Formula  Symmetry  Case  Theory  Remark  Result  experimental value
Y4Te3SeF4  #8  -  DFT-r2SCAN  -  formation energy -2.93 eV/atom  -
NbMo5W2  #115  -  WC  -  density of states within about 0.4 eV of the Fermi level 0.675 states/eV per atom  -
PbN3Cl  #11  ε_[001] = +1.6%, uniaxial  DFT-PBEsol  -  energy relative to the unstrained cell 0.445 meV/atom; uniaxial stress, positive in tension 0.502 GPa  -
Co3InN  #221  in the Co3PdN lattice  PBEsol+SOC  -  net magnetic moment 0.51 μB/atom  -
Al3BN2P2  #115  -  DFT-r2SCAN  -  lowest optical phonon at the zone centre (negative if imaginary) 183.1 cm⁻¹; mean lattice thermal conductivity at 300 K 101.6 W/(m K); lattice thermal conductivity across the c axis at 300 K 116.3 W/(m K); lattice thermal conductivity along the c axis at 300 K 72.14 W/(m K); mean lattice thermal conductivity at 300 K with a single isotope of each element 102.7 W/(m K)  -
Mg3ZrAg4  #123  -  DFT-HSE06  -  lowest optical phonon at the zone centre (negative if imaginary) 51.71 cm⁻¹  -
Fr2PI4Br  #107  -  PET-MAD-S 1.6 (machine-learned potential)  -  shear modulus (Hill average) 5.63 GPa; Young's modulus (Hill average) 14.48 GPa; elastic constant C11 16.95 GPa; elastic constant C12 6.72 GPa; elastic constant C13 9.30 GPa; elastic constant C33 16.54 GPa  -
Ta3VW4  #123  -  LAK  -  computed band gap 0.00 eV  -
Ti2C  #63  -  GFN1-xTB (tight binding)  doubtful: it relaxed to a cell whose proportions differ from the given one's by over 8%  volume 12.7 Å³/atom  -
VCuAl2  #123  -  PET-MAD-S 1.6 (machine-learned potential)  -  bulk modulus 135 GPa  -
NaZnSeH  R-3m  -0.75% biaxial strain in the (11-20) plane  DFT-PBEsol  -  static dielectric constant 10.2  -
MgNiO2  I41/amd  -1% biaxial strain in the (001) plane  DFT-HSE06  not the ground state  lattice constant a 4.153 Å; lattice constant c 8.422 Å; density 5.260 g/cm³; mean distance to the nearest neighbour 2.076 Å; shortest distance from Ni to its first shell of neighbours 2.076 Å; longest distance from Ni to its first shell of neighbours 2.110 Å  -
MgCu2GeTe2Se2  Fmm2  -  DFT-r2SCAN  -  highest zone-centre vibration of the computed cell 269.8 cm⁻¹; energy of mixing from MgCu2GeSe4 and MgCu2GeTe4 in the I-42m structure 18.75 meV/atom  -
Cu3VO3Te  #160  -  DFT-r2SCAN  -  lowest optical phonon at the zone centre (negative if imaginary) -79.81 cm⁻¹  -
CaCd2ZnS4  #160  in the CaCd2ZnSe4 lattice  DFT-r2SCAN  -  lowest optical phonon at the zone centre (negative if imaginary) 35.33 cm⁻¹  -
Ca2SrCl6  #189  in the Ca2SrBr6 lattice  MACE-MPA-0+D3(BJ) (machine-learned potential)  without LO-TO splitting  highest zone-center phonon frequency 190 cm-1  -
AgCuTlInS4  #82  -  PET-OMat-S (machine-learned potential)  -  formation energy -0.33 eV/atom  -
SrPdCuGe2  #119  -  PET-OMAD-S (machine-learned potential)  -  elastic constant C44 39.99 GPa; Poisson's ratio (Hill average) 0.302; longitudinal speed of sound in a polycrystal 4.246 km/s; transverse speed of sound in a polycrystal 2.261 km/s; elastic Debye temperature 283.2 K  -
InAl2BN4  #111  P = 5 GPa  r2SCAN50  -  computed smallest direct gap 6.402 eV  -
YScCSe  #187  -  PET-OMAD-S (machine-learned potential)  -  lowest optical phonon at the zone centre (negative if imaginary) 84.82 cm⁻¹  -
CsNaLi2Se2  P4mm  -  DFT-PBEsol  -  hole mass (harmonic mean over directions) 0.872 m_e; shear modulus (Hill average) 9.28 GPa; Young's modulus (Hill average) 24.24 GPa; elastic constant C11 48.80 GPa; elastic constant C12 2.92 GPa  -
BaCu2Se2  #164  in the SrCu2Se2 lattice  DFT-HSE06  -  computed smallest direct gap 1.974 eV  unstrained BaCu2Se2 (Pnma): band gap = 1.63 eV (diffuse reflectance)
BaSrMgAs2  #36  -  HISS+SOC  -  computed band gap 1.71 eV  -
MgZn7S4O4  #8  -  DFT-PBEsol  doubtful  hole mass (harmonic mean over directions) 0.471 m_e  -
Al5P4As  #44  P = 2 GPa  DFT-PBEsol  -  computed band gap 1.23 eV  -
Cd2InN  #166  -  SevenNet-l3i5 (machine-learned potential)  -  elastic constant C44 12.69 GPa; Poisson's ratio (Hill average) 0.380; longitudinal speed of sound in a polycrystal 3.184 km/s; transverse speed of sound in a polycrystal 1.402 km/s; elastic Debye temperature 174.6 K  -
MgZrCuAg  #216  -  DFT-PBEsol  without LO-TO splitting  highest zone-center phonon frequency 256 cm-1  -
Al4PAs2Sb  #111  -  PET-OMat-S (machine-learned potential)  -  bulk modulus 64 GPa  -
ZrPt6Si4  #187  in the ZrNi6Si4 lattice  BEEF-vdW  doubtful: the average over energy may be far from the value at the Fermi level itself, and can even change the other way  density of states within about 0.4 eV of the Fermi level 0.339 states/eV per atom  -
Mo3Ru2Cu  #123  -  PET-MAD-S 1.6 (machine-learned potential)  -  formation energy 0.16 eV/atom  -
AlN  Fm-3m  +1.2% shear strain between [110] and [001]  CHGNet 0.3.0 (machine-learned potential)  -  energy relative to the unstrained cell 0.821 meV/atom; shear stress 2.499 GPa  -
Ta8MnMo  #2  P = 7.5 GPa  DFT-HSE06  -  volume 16.6 Å³/atom  -